1. tetragonal Y2VPO8 (I-4m2), -1% biaxial strain in the (001) plane: B3LYP calculated E_g^dir 4.865 eV
2. tetragonal magnesium tin zinc oxide (MgSn2ZnO4) (P4/nmm): r2SCAN+SOC CBM effective mass 0.43 m₀
3. trigonal gallia (P3121): DFT-PBE calculated E_g 1.49 eV; vs measured: Ga2O3 (β, C2/m): band gap = 4.8 eV (298 K)
4. hexagonal La-Ni-Au compound LaNi4Au (P-6m2): MACE-MPA-0 (machine-learned potential) V/N 16.0 A^3/atom
5. monoclinic Re-Mn-Cu-Al compound ReMn2Cu3Al6 (C2/m), +4.5% uniaxial strain along [001], other dimensions held: PET-OMat-S (machine-learned potential) strain energy per atom 16.70 meV/atom, uniaxial normal stress (compression negative) 8.146 GPa
6. orthorhombic Cd2OFCl (Cmme): DFT-PBE calculated E_g 0.94 eV
7. tetragonal hafnium zirconate (P-4m2): DFT-PBEsol calculated E_g 4.23 eV
8. monoclinic GaVS2Se2 (Pm), +1.2% shear strain between [001] and [010]: DFT (LDA) (remark: doubtful) largest on-site spin moment 0.000 μB
9. YAl2 (Fd-3m), +0.5% biaxial strain in the (001) plane: DFT-PBE electronic DOS in a window of about ±0.2 eV centered on the Fermi energy 0.592 states/eV per atom, strain energy per atom 0.576 meV/atom, direction-averaged in-plane stress σ_ip (positive for tension) 0.945 GPa
10. monoclinic MnZnCl2Br2 (C2/m): rVV10 Zn-site bond length averaged over the 6 nearest neighbours 2.572 Å
11. molybdenum(IV) selenide, freestanding sheet, +1.5% biaxial strain in its plane: DFT-r2SCAN ⟨d_NN⟩ 2.544 Å, z_max − z_min of the atomic positions 3.278 Å, shortest Mo–X distance (X in the first shell) 2.544 Å, largest Mo–ligand distance in the first coordination shell 2.544 Å
12. 2H-tungsten(IV) selenide (P63/mmc), +2% biaxial strain in the (0001) plane: rev-vdW-DF2 V/N 21.6 A^3/atom; vs measured: unstrained WSe2 (P63/mmc): volume = 20.15 Å³/atom (diffraction)